Calculated properties

| Compound | Symmetry | System | Functional | Atomic volume [Å3/atom] | experiment |
|---|---|---|---|---|---|
| Hg2Mn3O5 | I4/mmm | - | MACE-MPA-0 (machine-learned potential) | 15.5 | - |
| HgSnSeTe | Ima2 | at 3 GPa | PET-MAD-S 1.6 (machine-learned potential) | 26.6 | - |
| ordered Rb₀.₅K₀.₅Cl | P4/mmm | -2.4% uniaxial strain along [001] | PBE+SOC | 29.3 | - |
| Cu₃Au₅ | I4/mmm | -1.6% uniaxial strain along [110] | DFT-PBEsol | 15.0 | - |
| InGa2Sb3 | P63mc | - | DFT-PBEsol | 30.6 | - |
| Hf₅ZrN₆ | P6̄m2 | at 4 GPa | DFT-PBEsol | 11.3 | - |
| Ca2ZrSnO6 | Fm-3m | - | DFT-PBEsol | 13.4 | - |
| rock-salt CaO | Fm-3m | - | PET-MAD-S 1.6 (machine-learned potential) | 13.8 | volume 13.95 Å³/atom (298 K, diffraction) |
| orthorhombic La₂TiO₅ | - | -2% uniaxial strain along [100] | PET-OMat-S (machine-learned potential) | 15.6 | unstrained La2TiO5 (Pnma): volume 15.46 Å³/atom (293 K, diffraction) |
| B2 CoAl | Pm-3m | +1% biaxial strain in the (001) plane | DFT-PBE | 11.7 | - |
| HfZrN | Pm | - | DFT-r2SCAN | 15.7 | - |
| In₄Al₂P₃Sb₃ | P3m1 | - | DFT-PBEsol | 28.1 | - |
| Na₃Cl₂I | P3̄m1 | +1.6% biaxial strain in the (0001) plane | PET-MAD-S 1.6 (machine-learned potential) | 25.9 | - |
| Sr2AlTaTe6 | C2/m | - | MACE-MPA-0 (machine-learned potential) | 31.9 | - |
| HfSn₃O₈ | P4̄m2 | - | PET-OMat-S+D3(BJ) (machine-learned potential) | 11.5 | - |
| Zn5HgSTe5 | Cm | - | Stillinger-Weber (force field) | 27.6 | - |